Task: estimate the r²SCAN result for Al2Cu3Sc [P-3m1].
Answer: volume 14 Å³ per atom

Q: What does HSE06+D3 give for AlTeBr [Pbca]?
A: The volume is 31 Å³ per atom.

Task: estimate the r²SCANh result for ordered Ge0.75Si0.25 [P3m1].
Answer: volume 22 Å³ per atom

Q: What does r²SCAN give for GaAl3 [P63/mmc]?
A: The volume is 16 Å³ per atom.

Q: What does r²SCAN+rVV10 give for (CF4)(NOF3) [R3m]?
A: The volume is 14 Å³ per atom.

Q: What does r²SCAN+rVV10 give for CdCsAs [P6_3/mmc]?
A: The volume is 34 Å³ per atom.

Q: What does r²SCAN give for Ce2O2Se [I4/mmm]?
A: The volume is 20 Å³ per atom.

Q: What does r²SCAN+rVV10 give for Cu2TlSbSe4 [P3_121]?
A: The volume is 26 Å³ per atom.

Q: What does r²SCAN+rVV10 give for BaPo [P6_3/mmc]?
A: The volume is 46 Å³ per atom.

Q: What does r²SCAN give for TaMg2LiN3F [Amm2]?
A: The volume is 10 Å³ per atom.

Q: What does r²SCAN+rVV10 give for HgTe6 [C2]?
A: The volume is 33 Å³ per atom.

Task: estimate the r²SCAN result for CsAuSi2Br6 [Pa-3].
Answer: volume 34 Å³ per atom

Task: estimate the r²SCAN result for TaB [I4_1/amd].
Answer: volume 11 Å³ per atom
Measurements on TaB (Cmcm) find a volume of 11.21 Å³/atom (diffraction).

Task: estimate the r²SCAN result for In3S4 [R-3m].
Answer: volume 23 Å³ per atom
In experiments on In3S4 (Fd-3m), the volume is 22.02 Å³/atom (diffraction).

Task: estimate the r²SCAN+U result for Cs3Cu5O4 [C2/m].
Answer: volume 24 Å³ per atom
Experimentally, Cs3Cu5O4 (P21/c) has a volume of 23.04 Å³/atom (diffraction).

Q: What does r²SCAN give for Pt8Pd4Zr3Sc [I4/mmm]?
A: The volume is 16 Å³ per atom.